Simulation summary

compound, symmetry, case, expt., method, remark, result
CuPt-ordered InAlP2, "R3m, #160", +2.25% uniaxial strain along [11-20], -, DFT-LDA, doubtful: it includes the strain energy of another functional's geometry, energy relative to the unstrained cell 9.350 meV/atom
Ti2Cl3Br3, "Pm, #6", -, -, PBE+D3(BJ), -, mean distance from the Ti site to its 6 nearest neighbours 2.482 Å
CoNiI4, "C2/m, #12", +3% biaxial strain in the (100) plane, -, rev-vdW-DF2, -, magnetic moment 0.49 μB per atom
Bi2Sb2Se3Te3, "Cm, #8", "-3% uniaxial strain along [010], other dimensions held", -, PBE+D3(BJ), doubtful: the gap is so narrow that the bands may be crossed or inverted, theoretical smallest direct gap 0.062 eV
GeHf2O6, C2, -, -, MACE-MPA-0+D3(BJ) (machine-learned potential), -, volume 19.3 Å³ per atom
In5P3AsSb, "R3m, #160", -, -, r²SCAN, -, formation energy -0.31 eV per atom
Cu3MnFe2O6, P-1, -, -, PBE+U, -, formation energy -1.25 eV per atom
HfWZr2Si4, "Pm, #6", -, -, PET-OMat-S (machine-learned potential), -, shear modulus (Hill average) 99.53 GPa; Young's modulus (Hill average) 247.1 GPa; Poisson's ratio (Hill average) 0.241; longitudinal speed of sound in a polycrystal 5.959 km/s; transverse speed of sound in a polycrystal 3.479 km/s; elastic Debye temperature 450.5 K
TaAsCl, "P-6m2, #187", -, -, PBE+D3(BJ), -, density 8.331 g/cm³; mean distance to the nearest neighbour 2.620 Å; lattice constant a 3.086 Å; lattice constant c 14.08 Å; mean distance from the Cl site to its 3 nearest neighbours 2.539 Å
Si3GeSn2, "I-4m2, #119", +6.75% shear strain between [001] and [110], -, AM05, -, theoretical band gap 0.00 eV
lead metastannate, "P4mm, #99", -, "PbSnO3 (Fd-3m): band gap 2.8 eV (powder, UV-vis diffuse reflectance)", GW (G0W0@PBE), -, theoretical smallest direct gap 2.824 eV
silicon monophosphide, -, "2D form, +2% biaxial strain in its plane", -, r²SCAN, -, theoretical band gap 1.90 eV
zinc monoxide, -, -1.2% uniaxial strain along [0001], -, r²SCAN, -, lowest optical phonon at the zone centre (negative if imaginary) 93.00 cm⁻¹
rock-salt germanium(II) telluride, -, -, volume 26.81 Å³/atom (diffraction), r²SCAN, -, volume 26.4 Å³ per atom
Zn2STe, "R3m, #160", +0.75% uniaxial strain along [0001], -, GGA-PBE, -, theoretical smallest direct gap 0.279 eV
cesium cadmium tribromide, "Pm-3m, #221", on the lattice of CsPbBr3, unstrained CsCdBr3 (P63/mmc): optical gap 4.1 eV (experimental value quoted from earlier work), DFT-LDA, doubtful: the gap is so narrow that the bands may be crossed or inverted, theoretical smallest direct gap 0.476 eV